{"formula": "In3BP2Sb2", "sg": "No. 8", "xc": "WC", "atomic volume [Å³/atom]": 26}
{"formula": "Pt2AuZn3", "sg": "No. 123", "case": "3 GPa", "xc": "HSE06", "remark": "without LO-TO splitting", "highest Γ-point phonon frequency [cm^-1]": 217}
{"formula": "VGeW", "sg": "I4mm", "xc": "SCAN+rVV10", "atomic volume [Å³/atom]": 14}
{"formula": "HgAl4Sb4S", "sg": "No. 160", "xc": "HSE06", "atomic volume [Å³/atom]": 29}
{"formula": "Ni2Ga2Al", "sg": "No. 164", "case": "+1% biaxial strain parallel to (0001), zero out-of-plane strain", "xc": "r²SCAN", "remark": "without LO-TO splitting", "highest Γ-point phonon frequency [cm^-1]": 345}
{"formula": "hcp Co", "sg": "P63/mmc", "case": "+1% uniaxial strain along [1-100]", "xc": "PBEsol+DMFT", "maximum long-time d-shell magnetic moment in the paramagnetic phase [Bohr magnetons]": 0.655, "largest instantaneous d-shell magnetic moment [Bohr magnetons]": 1.587, "mass enhancement m*/m": 2.031}
{"formula": "NaLi3B2F10", "sg": "C2/m", "xc": "vdW-DF-cx", "atomic volume [Å³/atom]": 11}
{"formula": "CsNbBr6", "sg": "No. 166", "xc": "HSE06", "theoretical direct gap Eg,dir [eV]": 2.468}
{"formula": "CsAuF6", "sg": "R-3m", "case": "+0.5% biaxial strain in the (0001) plane", "xc": "PBEsol+D3(BJ)", "E(ε) − E(0) [meV per atom]": -0.111, "mean biaxial stress (tension positive) [GPa]": 0.224}
{"formula": "MgAg2SiTe4", "sg": "I-42m", "xc": "GGA-PBEsol", "C13 [GPa]": 40.13, "C33 [GPa]": 55.85, "C44 [GPa]": 19.29, "Hill-averaged Poisson ratio": 0.364, "longitudinal sound velocity vl (polycrystalline) [km s⁻¹]": 3.494, "polycrystalline transverse sound velocity [km s⁻¹]": 1.617}
{"formula": "Mn2NiPt9", "sg": "No. 164", "xc": "GGA-PBEsol", "atomic volume [Å³/atom]": 14}
{"formula": "K4GaBr5", "sg": "No. 79", "case": "+3% biaxial strain parallel to (001), zero out-of-plane strain", "xc": "WC", "E(ε) − E(0) [meV per atom]": 7.306, "mean biaxial stress (tension positive) [GPa]": 1.023}
{"formula": "PtSb2", "sg": "No. 58", "experiment": "PtSb2 (Pa-3): volume 22.28 Å³/atom (diffraction)", "xc": "SCAN+rVV10", "atomic volume [Å³/atom]": 23}
{"formula": "K5AuP2", "sg": "No. 166", "xc": "r²SCAN", "conduction-band effective mass [m₀]": 0.29}
{"formula": "CuAuZnGeS4", "sg": "No. 82", "xc": "r²SCAN", "direction-averaged hole mass mh (harmonic mean) [m₀]": 0.348, "highest Γ-point phonon frequency of the simulation cell [cm^-1]": 350.5}
{"formula": "TiPdCu", "sg": "No. 107", "case": "keeping the HfPdCu lattice", "xc": "HISS+SOC", "average DOS within approximately ±0.2 eV of the Fermi level [states/eV per atom]": 0.347, "mean magnitude of the group velocity on the Fermi surface [10⁵ m/s]": 4.960}
{"formula": "Nb5Mo3C4", "sg": "No. 8", "xc": "PET-MAD-S 1.6 (machine-learned potential)", "polycrystalline transverse sound velocity [km s⁻¹]": 3.402, "Debye temperature (elastic) [K]": 476.2}
{"formula": "SrZnO2", "sg": "No. 166", "case": "-2.4% (0001) biaxial strain", "xc": "rigid-ion Morse (force field)", "remark": "doubtful: it relaxed to a cell whose proportions differ from the given one's by over 8%", "E(ε) − E(0) [meV per atom]": 4.827, "mean biaxial stress (tension positive) [GPa]": -1.706}
{"formula": "Ti6IrBi", "sg": "Pm-3", "case": "+1% biaxial strain in the (001) plane", "xc": "PET-OMat-S (machine-learned potential)", "E(ε) − E(0) [meV per atom]": 2.506, "mean biaxial stress (tension positive) [GPa]": 2.244}
{"formula": "ZnIn3AsS4", "sg": "No. 1", "xc": "PET-OMAD-S (machine-learned potential)", "remark": "without LO-TO splitting", "highest Γ-point phonon frequency [cm^-1]": 314}
{"formula": "Hf2TiTe6", "sg": "No. 164", "xc": "HSE06+D3(BJ)", "formation energy per atom [eV per atom]": -0.9}
{"formula": "alpha-quartz SiO2", "case": "4.5 GPa", "experiment": "SiO2 (P3121) at ambient pressure: C13 11.9 GPa (experiment quoted from Kushibiki et al.); SiO2 (quartz, P3121) at ambient pressure: shear modulus 45 GPa, Young's modulus 76 GPa (single crystal, whisker, tensile along whisker axis), C12 7 GPa (single crystal, 293 K); SiO2 (α-quartz, P3121) at ambient pressure: C11 86.74 GPa (298 K, constant electric field)", "xc": "GGA-PBEsol", "G_Hill [GPa]": 41.38, "VRH Young's modulus [GPa]": 99.57, "C11 [GPa]": 91.13, "C12 [GPa]": 31.32, "C13 [GPa]": 31.31}
{"formula": "Rb2AuF", "sg": "No. 166", "xc": "SG4", "conduction-band effective mass [m₀]": 0.45}
{"formula": "In2Ga2AsSb3", "sg": "Pmm2", "case": "-2% biaxial strain in the (100) plane", "xc": "SevenNet-0 (machine-learned potential)", "lowest optical-branch frequency at the BZ center (negative for an imaginary mode) [cm^-1]": 38.46}
{"formula": "SrAg2PbCl6", "sg": "No. 148", "case": "uniaxial strain ∥ [1-100]: +1.5%, transverse dimensions constant", "xc": "HSE06", "theoretical direct gap Eg,dir [eV]": 4.862, "E(ε) − E(0) [meV per atom]": 0.773, "σ (uniaxial, tension positive) [GPa]": 0.552}
{"formula": "SrCaS2", "sg": "No. 166", "case": "+1% (10-10) biaxial strain", "xc": "HSE06+BSE", "binding energy E_bind of the lowest momentum-direct exciton [eV]": 0.390, "photon energy of the first optically allowed exciton resonance [eV]": 3.682, "RI at 589 nm (incl. excitons)": 2.353}
{"formula": "B-V2O5", "case": "+3% (010) biaxial strain", "xc": "GGA-PBEsol", "E(ε) − E(0) [meV per atom]": 14.50, "mean biaxial stress (tension positive) [GPa]": 7.409}
{"formula": "WAuSe4", "sg": "No. 10", "xc": "GGA-PBEsol", "average DOS within approximately ±0.4 eV of the Fermi level [states/eV per atom]": 0.425, "G_Hill [GPa]": 23.52, "VRH Young's modulus [GPa]": 57.31, "highest Γ-point phonon frequency of the simulation cell [cm^-1]": 234.6, "Hill-averaged Poisson ratio": 0.219, "longitudinal sound velocity vl (polycrystalline) [km s⁻¹]": 2.758}
{"formula": "HfAuAl", "sg": "No. 216", "case": "-0.5% (001) biaxial strain", "xc": "SCAN", "atomic volume [Å³/atom]": 20}
{"formula": "CaCdAsH", "sg": "No. 186", "xc": "GGA-PBEsol", "lowest optical-branch frequency at the BZ center (negative for an imaginary mode) [cm^-1]": 59.34}
{"formula": "GaAl4BN6", "sg": "No. 8", "xc": "PET-MAD-S 1.6 (machine-learned potential)", "remark": "without LO-TO splitting", "highest Γ-point phonon frequency [cm^-1]": 979}
{"formula": "KNaC2N2", "sg": "No. 15", "xc": "MS2", "remark": "doubtful: it includes the strain energy of another functional's geometry", "formation energy per atom [eV per atom]": -0.3}